Simulation summary

PET-MAD-S 1.6 (machine-learned potential) gives monoclinic SrYLuF₈ in C2 a V/N of 12.9 Å3/atom. PBEsol gives rutile vanadium dioxide in P4₂/mnm a V/N of 9.6 Å3/atom. Measurements on it find a volume of 9.77 Å³/atom (diffraction). PET-OMat-S (machine-learned potential) predicts that tetragonal Ca₄SnTe₅ in I4/mmm has a V/N of 32.9 Å3/atom. r²SCAN predicts that monoclinic Y₄TeSSe₄ in Cm has a V/N of 29.3 Å3/atom. r²SCAN gives triclinic Be₂SnSiSbAs₃ in P1 a V/N of 22.0 Å3/atom. r²SCAN predicts that tetragonal Ba₂CaReO₆ has a V/N of 14.6 Å3/atom. Experimentally, it has a volume of 14.56 Å³/atom (diffraction). PBEsol predicts that rhombohedral CuMn₂GeO₆ in R3 has a V/N of 9.7 Å3/atom. PBEsol predicts that tetragonal HfTi₃Ir₂Al₁₆ in I4mm has a V/N of 16.1 Å3/atom. MACE-MPA-0 (machine-learned potential) predicts that Zr2Ir3In2 in Cm has a V/N of 19.2 Å3/atom. r²SCAN gives tetragonal ordered Sr₀.₂₅Ca₀.₇₅Ag in P4/mmm a V/N of 26.2 Å3/atom. r²SCAN gives Ti2Ge in I4/mmm a V/N of 16.2 Å3/atom. r²SCAN gives orthorhombic Hf₃ZrMo₂Si₄ in Amm2 a V/N of 16.7 Å3/atom. r²SCAN gives triclinic Ta₅Pd in P1̄ a V/N of 17.5 Å3/atom. AM05 gives orthorhombic CsRb₂TaS₂Se₂ in Fmm2 a V/N of 36.6 Å3/atom. PET-OMat-S (machine-learned potential) predicts that hexagonal YMnC₂ in P6₃/mmc has a V/N of 11.7 Å3/atom. PBEsol gives ScZnIn in P63mc a V/N of 19.5 Å3/atom. HSE06 predicts that Ag3BrI2 in Imm2 has a V/N of 34.5 Å3/atom. PBEsol predicts that orthorhombic Ta₃WAl₁₂ in Immm has a V/N of 15.4 Å3/atom. r²SCAN predicts that Sr2NiGe2 in C2/m has a V/N of 24.2 Å3/atom. r2SCAN+SOC predicts that hexagonal La₃CSb in P6₃/mmc has a V/N of 27.3 Å3/atom. PBEsol gives tetragonal CdIn₈ in I4/mmm a V/N of 24.7 Å3/atom. MACE-MPA-0 (machine-learned potential) gives tetragonal MgIrZn₂ in I4/mmm a V/N of 14.9 Å3/atom. BLYP gives RuRhAl2 in P4/mmm a V/N of 14.2 Å3/atom. r²SCAN gives tetragonal CsRbCaCl₄ in I4mm a V/N of 34.7 Å3/atom.